Calculated properties

GGA-PBEsol predicts that AlCo2Si2 (P-3m1) (+3% biaxial strain in the (0001) plane) has a density of states within about 0.2 eV of the Fermi energy of 0.344 states/eV per atom, a total energy per atom referenced to zero strain of 23.79 meV atom⁻¹ and a ⟨σ∥⟩ (tension positive) of 9.915 GPa.
HSE12s predicts that V2HfTaN4 (Pmm2) has a density of states within about 0.2 eV of the Fermi energy of 0.380 states/eV per atom.
HISS gives Rh2Sr2GeSi (P4mm) a density of states within about 0.2 eV of the Fermi energy of 0.410 states/eV per atom.
GGA-PBEsol gives ordered Sn0.4Ge0.2Si0.4 (R-3m) (-0.8% biaxial strain in the (0001) plane) a density of states within about 0.2 eV of the Fermi energy of 0.150 states/eV per atom, a total energy per atom referenced to zero strain of 1.206 meV atom⁻¹ and a ⟨σ∥⟩ (tension positive) of -1.012 GPa.
DFT-LDA gives CoIrCaSi2 (I-4m2) a density of states within about 0.2 eV of the Fermi energy of 0.341 states/eV per atom.
HSE predicts that AlIn2Zr (I-4m2) has a density of states within about 0.2 eV of the Fermi energy of 0.286 states/eV per atom, a ⟨vF⟩ of 7.725 10⁵ m/s, a G_VRH of 64.00 GPa, a Young's modulus E in the Hill approximation of 156.1 GPa, a stiffness matrix element C11 of 160.7 GPa and a stiffness matrix element C12 of 85.63 GPa.
r²SCAN gives Hf2NbAlC4 (Pmmm) a density of states within about 0.2 eV of the Fermi energy of 0.123 states/eV per atom.
LDA (VWN) gives Pt3CaB (P-6m2) a density of states within about 0.2 eV of the Fermi energy of 0.150 states/eV per atom.
HSEsol predicts that Ga2Sc6O (Fm-3m) (remark: doubtful: the average over energy may be far from the value at the Fermi level itself, and can even change the other way) has a density of states within about 0.2 eV of the Fermi energy of 0.747 states/eV per atom.
r²SCAN predicts that TiNbMoZn (P4mm) has a density of states within about 0.2 eV of the Fermi energy of 0.821 states/eV per atom and a ⟨vF⟩ of 2.907 10⁵ m/s.
GGA-PBEsol predicts that AlPdTe4 (C2/m) (-2.4% biaxial strain in the (001) plane, other dimensions held) has a density of states within about 0.2 eV of the Fermi energy of 0.451 states/eV per atom, a total energy per atom referenced to zero strain of 13.92 meV atom⁻¹ and a ⟨σ∥⟩ (tension positive) of -4.113 GPa.
r²SCAN predicts that PtSi (Cmcm) has a density of states within about 0.2 eV of the Fermi energy of 0.293 states/eV per atom, a ⟨vF⟩ of 5.527 10⁵ m/s, a Drude plasma energy ħω_p averaged over directions of 4.202 eV and an orientation-averaged ρλ product of 20.68 10⁻¹⁶ Ω m². In the lab, PtSi (Pnma) shows a plasma energy of 3.69 eV (film, IR ellipsometry).